Q: What does DFT-r2SCAN give for Ca4AgIn12 (space group Im-3m)?
A: The volume is 25.7 Å³ per atom.

Q: What does DFT-r2SCAN give for SrNi2Ga2 (space group Fddd)?
A: The volume is 18.6 Å³ per atom.

Task: estimate the DFT-r2SCAN result for Li2Mg2NiRhIn2 (space group P-4m2).
Answer: volume 15.9 Å³ per atom

Q: What does DFT-r2SCAN give for Sr3TaN3 (space group P6_3/m)?
A: The volume is 21.2 Å³ per atom.

Q: What does DFT-r2SCAN give for Fe6NiRh (space group Cmmm)?
A: The volume is 12.1 Å³ per atom.

Q: What does DFT-r2SCAN give for Sc2PtIn (space group P4/mmm)?
A: The volume is 20.2 Å³ per atom.

Q: What does r²SCAN+rVV10 give for Rb2CaUSe4 (space group P2/m)?
A: The volume is 31.1 Å³ per atom.

Q: What does DFT-r2SCAN give for Ca2PtO4 (space group Pbca)?
A: The volume is 12.7 Å³ per atom.

Task: estimate the DFT-r2SCAN result for HfNb3 (space group Cmcm).
Answer: volume 19.0 Å³ per atom

Q: What does r²SCAN+rVV10 give for K4Pu3SbTe8 (space group R-3m)?
A: The volume is 36.2 Å³ per atom.

Task: estimate the DFT-r2SCAN result for Au6ZnGe (space group I4/mmm).
Answer: volume 17.5 Å³ per atom

Q: What does DFT-r2SCAN give for BaPd6As4 (space group P-6m2)?
A: The volume is 17.7 Å³ per atom.

Task: estimate the DFT-r2SCAN result for LaY6Sc2 (space group P-62m).
Answer: volume 32.0 Å³ per atom

Task: estimate the r²SCAN+rVV10 result for MgIn6Br8 (space group R-3).
Answer: volume 32.9 Å³ per atom

Task: estimate the DFT-r2SCAN result for La3Ir2Ga3 (space group C2/m).
Answer: volume 24.0 Å³ per atom

Q: What does DFT-r2SCAN give for Ti2Co3Zn2 (space group R-3m)?
A: The volume is 13.3 Å³ per atom.

Q: What does DFT-r2SCAN give for LaRu2SiP (space group I4mm)?
A: The volume is 17.5 Å³ per atom.

Task: estimate the DFT-r2SCAN result for Y5RuPd4 (space group P4/mmm).
Answer: volume 21.0 Å³ per atom

Task: estimate the r²SCAN+rVV10 result for Fr2IrCl6 (space group Fm-3m).
Answer: volume 30.2 Å³ per atom

Experimentally, Cs6Ho21S34Cl (C2/m) has a volume of 27.30 Å³/atom (293 K, diffraction).
Q: What does r²SCAN+rVV10 give for Cs6Ho21S34Cl (space group C2/m)?
A: The volume is 26.9 Å³ per atom.

Q: What does r²SCAN+rVV10 give for CrUS4 (space group P2/m)?
A: The volume is 22.5 Å³ per atom.

When LiGa(SeO3)2 (I-42d) is measured, the volume is 13.65 Å³/atom (173 K, diffraction).
Task: estimate the DFT-r2SCAN result for LiGa(SeO3)2 (space group I-42d).
Answer: volume 13.8 Å³ per atom

Task: estimate the DFT-r2SCAN result for PrNdZn2Sb2O2 (space group P4mm).
Answer: volume 21.0 Å³ per atom

Task: estimate the DFT-r2SCAN result for Pd3Ag (space group I4/mmm).
Answer: volume 15.5 Å³ per atom

Task: estimate the r²SCAN+rVV10 result for RbCrP2Se5S2 (space group C2).
Answer: volume 26.4 Å³ per atom

Q: What does DFT-r2SCAN give for Ni6Zn2C (space group Fm-3m)?
A: The volume is 10.5 Å³ per atom.

Task: estimate the DFT-r2SCAN result for Ca2LaSi4 (space group Immm).
Answer: volume 22.7 Å³ per atom

Q: What does DFT-r2SCAN give for Pa7Tl (space group Fm-3m)?
A: The volume is 24.7 Å³ per atom.

Q: What does r²SCAN+rVV10 give for C14H17ClN2 (space group P-1)?
A: The volume is 8.9 Å³ per atom.

Task: estimate the r²SCAN+rVV10 result for TlYSeS (space group P-6m2).
Answer: volume 27.1 Å³ per atom

Q: What does DFT-r2SCAN give for VCrC (space group Fdd2)?
A: The volume is 10.4 Å³ per atom.

Task: estimate the DFT-r2SCAN result for Ti3Ga2Al3 (space group Pmmm).
Answer: volume 15.6 Å³ per atom